When Mn3Zn2Tl (P4/mmm) is calculated with PET-OMat-S (machine-learned potential), the volume is 15.8 Å³/atom.

We ran GGA-PBEsol on LiAgTa2O6 (R3) (-1.5% biaxial strain in the (0001) plane, other dimensions held) and found that its energy relative to the unstrained cell is 5.728 meV/atom and its mean in-plane stress, positive in tension is -5.083 GPa.

When Li2ZrMoO6 (R3) (+3% shear strain between [11-20] and [0001]) is calculated with GGA-PBE (remark: doubtful: the result may have an error that comes from the set-up or the analysis), the electron effective mass is 1.95 m_e.

When cubic perovskite YAlO3 (Pm-3m) is calculated with r²SCAN, the volume is 10.0 Å³/atom. Measurements on YAlO3 (P63/mmc) find a volume of 12.34 Å³/atom (diffraction).

We ran MACE-MPA-0 (machine-learned potential) on HfZr4N5 (I4/m) (+1.2% biaxial strain in the (100) plane) and found that its energy relative to the unstrained cell is 5.199 meV/atom and its mean in-plane stress, positive in tension is 5.635 GPa.

We ran SevenNet-0 (machine-learned potential) on MgZn5Te6 (R3) and found that its volume is 30.4 Å³/atom.

When ordered In0.5Ga0.5P0.5Sb0.5 (Pm) (on the lattice of InGaAsSb) is calculated with GGA-PBEsol, the mean distance to the nearest neighbour is 2.555 Å and the mean distance from the P site to its 4 nearest neighbours is 2.558 Å.

When BaFe2HfO6 (R3) (-2.4% biaxial strain in the (0001) plane) is calculated with GGA-PBEsol, the largest spin moment on one atom is 3.621 μB, the energy relative to the unstrained cell is 13.84 meV/atom and the mean in-plane stress, positive in tension is -7.623 GPa.

When In4TeSe2S (P3m1) is calculated with MACE-MPA-0+D3(BJ) (machine-learned potential), the shear modulus (Hill average) is 12.19 GPa, the Young's modulus (Hill average) is 31.50 GPa, the elastic constant C11 is 57.19 GPa, the elastic constant C12 is 21.95 GPa, the elastic constant C13 is 11.65 GPa and the elastic constant C33 is 33.97 GPa.

We ran GGA-PBE on GaAs (-4.5% uniaxial strain along [111], other dimensions held) (remark: without LO-TO splitting) and found that its highest zone-center phonon is 273 cm-1. Measurements on unstrained GaAs (F-43m) find a highest zone-centre phonon of 267.5 cm⁻¹ (zone-centre TO phonon).

When W2Mo2SeTe7 (P3m1) is calculated with rev-vdW-DF2, the volume is 25.0 Å³/atom.

We ran GGA-PBEsol on TiRhCu2Al8 (P422) and found that its density of states within about 0.4 eV of the Fermi level is 0.480 states/eV per atom.

When ordered Ge0.25Si0.75O2 (P3) (-1.5% biaxial strain in the (0001) plane) is calculated with rigid-ion Morse (force field), the energy relative to the unstrained cell is 3.156 meV/atom and the mean in-plane stress, positive in tension is -1.608 GPa.

When Ga2NP (P3m1) is calculated with GGA-PBE, the volume is 16.1 Å³/atom.

When B2NP (Pmm2) is calculated with rev-vdW-DF2, the volume is 12.5 Å³/atom.

We ran SCAN on La3Ir2 (R-3) (remark: doubtful: it includes the strain energy of another functional's geometry) and found that its formation energy is -0.78 eV/atom.